Simulation summary

As$_2$STe$_2$ (space group C2/m, No. 12) (-1.2% (100) biaxial strain) was studied in PBE+D3(BJ) (remark: doubtful: the gap is so narrow that the bands may be crossed or inverted), where its computed smallest valence-to-conduction band gap at the same k-point equals 0.118 eV. Within AM05, Ti2SiO6 (space group C2) (-3% uniaxial strain along [001], other dimensions held) (remark: doubtful) is found to have a reciprocal of the direction-averaged inverse hole effective mass of 1.880 m_e, a strain energy of 3.181 meV per atom and an axial stress under uniaxial loading (tensile positive) of -1.259 GPa. Within rev-vdW-DF2, In$_2$STe$_2$ (space group R3m, No. 160) is found to have a DOS within ~0.2 eV of E$_F$ of 0.327 states/eV per atom. ZrSnGe3SiN8 (space group Pm) was studied in optB88-vdW, where its m$_e$* equals 0.29 m_e. Ge$_4$Pb$_2$SiSn (space group Amm2, No. 38) (-0.75% (010) biaxial strain) was studied in GGA-PBE (remark: doubtful: the average over energy may be far from the value at the Fermi level itself, and can even change the other way), where its DOS within ~0.2 eV of E$_F$ equals 0.117 states/eV per atom. CrHfN$_3$Nb (space group P3m1, No. 156) (uniaxial strain ε = -1% along [0001]) was studied in AM05, where its total magnetic moment per atom equals 0.36 μ_B/atom. Measurements on ZnSe (P63mc) find a density of 5.26 g/cm³ (wurtzite, 300 K) and a = 4.003, c = 6.54 Å (single crystal). Within r²SCAN, wurtzite zinc monoselenide (space group P6$_3$mc, No. 186) is found to have a density ρ of 5.269 g/cm^3, a mean NN distance of 2.453 angstrom, a lattice constant a of 3.999 angstrom, a c-axis length of 6.570 angstrom and a mean bond length between the Zn site and its 4 nearest neighbours of 2.454 angstrom. La3Ge2N3O4 (space group Immm) was studied in GGA-PBE, where its E$_{form}$ equals -1.74 eV per atom. Within GGA-PBE, Al$_2$Ga$_6$NP$_7$ (space group Pm, No. 6) (+1.6% (100) biaxial strain) is found to have a m$_e$* of 0.13 m_e. Within MACE-MPA-0+D3(BJ) (machine-learned potential), HfZrO4 (space group C2/m) is found to have an E$_{form}$ of -3.64 eV per atom. Within PW91, Ba2PbSnO6 (space group P4/mmm) (remark: doubtful) is found to have a DOS within ~0.2 eV of E$_F$ of 0.116 states/eV per atom. Within optB88-vdW, ordered Ba$_{0.5}$Ca$_{0.5}$Si$_2$ (space group P2/m, No. 10) is found to have a DOS within ~0.2 eV of E$_F$ of 0.178 states/eV per atom. Within GGA-PBEsol, Mn$_2$Sb$_2$Yb (space group P$\bar{3}$m1, No. 164) (-1% (0001) biaxial strain) (remark: 4f moments left out) is found to have a total magnetic moment per atom of 0.00 μ_B/atom. Experiment gives InTe (I4/mcm) a formation enthalpy of -17.2 kcal/mol, or -0.373 eV/atom (298 K). Within TPSS, indium(II) telluride (InTe) (space group Pnnm, No. 58) is found to have an E$_{form}$ of -0.27 eV per atom. zinc silicon diphosphide (ZnSiP$_2$) (space group Pmm2, No. 25) was studied in PBE+U (remark: doubtful: it includes the strain energy of another functional's geometry), where its relative energy vs. I$\bar{4}$2d ordering equals 46.94 meV per atom. Ga4NPSb2 (space group R3m) (at 1 GPa) was studied in r²SCAN, where its V/N equals 21.8 Å^3/atom. As measured, AgNbO3 (perovskite) has a band gap of 2.8 eV. silver metaniobate (AgNbO$_3$) (space group Pm$\bar{3}$m, No. 221) was studied in HSE, where its computed band gap equals 2.62 eV. RhRu$_2$ (space group C2/c, No. 15) was studied in PET-MAD-S 1.6 (machine-learned potential), where its E$_{form}$ equals 0.01 eV per atom. SSe$_3$Te$_2$Zn$_6$ (space group P3m1, No. 156) (P = 3 GPa) was studied in PW91, where its reciprocal of the direction-averaged inverse hole effective mass equals 0.235 m_e. BNi$_6$Si$_2$ (space group P$\bar{6}$2m, No. 189) (uniaxial strain ε = +1.6% along [0001]) was studied in GGA-PBEsol, where its DOS within ~0.2 eV of E$_F$ equals 0.429 states/eV per atom, its strain energy equals 0.606 meV per atom and its axial stress under uniaxial loading (tensile positive) equals 1.264 GPa. Within r2SCAN+D3(BJ), InI3 (space group P21/c) is found to have a V/N of 44.0 Å^3/atom. Ni4In3Al3 (space group P2/m) was studied in GGA-PBE, where its d$_{min}$(Ni–first shell) equals 2.407 angstrom and its longest Ni–X distance (X = first-shell neighbor) equals 2.818 angstrom. Experiment gives FeO (Fm-3m) a density of 5700 kg/m³ (cubic, 298 K) and a = 4.29 Å (cubic). Within GGA-PBEsol, B1 iron monoxide (initialized in the R$\bar{3}$m phase) is found to have a density ρ of 6.221 g/cm^3, a mean NN distance of 2.124 angstrom, a lattice constant a of 4.249 angstrom and a min. NN distance for Fe of 2.124 angstrom. Experiment gives unstrained TiO2 (anatase, I41/amd) an electron mass of 1 m_e (single crystal). Within GFN1-xTB (tight binding), columbite titanium(IV) oxide (uniaxial strain ε = -1% along [001]) (remark: doubtful) is found to have a m$_e$* of 4.49 m_e.